First-principles data

Li2Er8H8S9 (R-3m) was studied in r2SCAN, where its formation energy equals -1.75 eV per atom.
Within LDA, Mg2PtAg (Fm-3m) is found to have a formation energy of -0.58 eV per atom.
Ba₃La₃Rh₁₁ (P3m1, trigonal) was studied in PBE, where its formation energy equals -0.38 eV per atom.
Within r2SCAN, ordered K₀.₅Na₀.₅CaH₃ (Pmc2₁, orthorhombic) is found to have a formation energy of -0.45 eV per atom.
Within PBE, CaNi₂As₂ (I4/mmm, tetragonal) is found to have a formation energy of -0.67 eV per atom.
Within r2SCAN, NbCu2P2 (P-3m1) is found to have a formation energy of -0.39 eV per atom.
Within r2SCAN, NpSbO (P4/nmm) is found to have a formation energy of -2.18 eV per atom.
Within PBEsol, antiferroelectric orthorhombic lead hafnate is found to have a formation energy of -2.57 eV per atom.
Ra3Ga2O5Br2 (I4/mmm) was studied in r2SCAN+rVV10, where its formation energy equals -2.41 eV per atom.
CaSc₂Se₄ (R3̄m, rhombohedral) was studied in HSE06+D3, where its formation energy equals -2.02 eV per atom.
Within r2SCAN, PbAs2O6 (P-31m) is found to have a formation energy of -1.39 eV per atom.
In the lab, Ca3N2 (hexagonal) shows a formation enthalpy of -432 kJ/mol. β-calcium nitride was studied in r2SCAN, where its formation energy equals -0.94 eV per atom.
Ni6SbTe2 (I4mm) was studied in PBEsol, where its formation energy equals -0.19 eV per atom.
Cu₂SiSe₃ (Cc, monoclinic) was studied in r2SCAN+rVV10, where its formation energy equals -0.33 eV per atom.
AgTe₃ (P4/mmm, tetragonal) was studied in r2SCAN+rVV10, where its formation energy equals 0.01 eV per atom.
Within r2SCAN, Ni₃₁Ge₆Si₆ (P321, trigonal) is found to have a formation energy of -0.35 eV per atom.
yttrium fluorosulfide (R3̄m, rhombohedral) was studied in r2SCAN, where its formation energy equals -3.32 eV per atom.
Within r2SCAN, ScInF₆ (R3̄, rhombohedral) is found to have a formation energy of -3.53 eV per atom.
When CuSbSe2 (Pnma) is measured, the formation enthalpy is -98.4 kJ/mol, or -0.255 eV per atom (at 298 K, by electromotive force measurements). příbramite (CuSbSe2) (Pnma) was studied in r2SCAN+rVV10, where its formation energy equals -0.25 eV per atom.
Experiment gives AgNO3 (Pbca) a formation enthalpy of -124.39 kJ/mol (298.15 K). silver nitrate (R3̄c, rhombohedral) was studied in r2SCAN, where its formation energy equals -0.29 eV per atom.
monoclinic aluminum niobate was studied in r2SCAN, where its formation energy equals -3.09 eV per atom.
Within r2SCAN+rVV10, CoRhO₂(OH)₂ (C2/m, monoclinic) is found to have a formation energy of -1.13 eV per atom.
CsLa₈Sb₄ (P4/mmm, tetragonal) (spin polarisation off) was studied in PBE, where its formation energy equals -0.64 eV per atom.
Within r2SCAN+rVV10, Ba₃Nb₈O₁₃ (Cmmm, orthorhombic) is found to have a formation energy of -2.75 eV per atom.
ZrRhSi (Pnma, orthorhombic) was studied in r2SCAN, where its formation energy equals -1.16 eV per atom.
Na16W5Mo3O32 (P-43m) was studied in r2SCAN, where its formation energy equals -2.30 eV per atom.
Th₃Sn (Pm3̄n, cubic) was studied in PBE, where its formation energy equals -0.13 eV per atom.
Within r2SCAN, full-Heusler Ni₂MnGe is found to have a formation energy of -0.29 eV per atom.
Zr₂WPd (Fm3̄m, cubic) (spin polarisation off) was studied in r2SCAN+rVV10, where its formation energy equals -0.21 eV per atom.
AgNbO(SeO₃)₂ (Cmcm, orthorhombic) was studied in HSE06+D3, where its formation energy equals -1.29 eV per atom.
CsNi₅SnSe₂ (P4/mmm, tetragonal) was studied in PBE, where its formation energy equals -0.41 eV per atom.
ScSF (I4/m, tetragonal) was studied in r2SCAN, where its formation energy equals -2.97 eV per atom.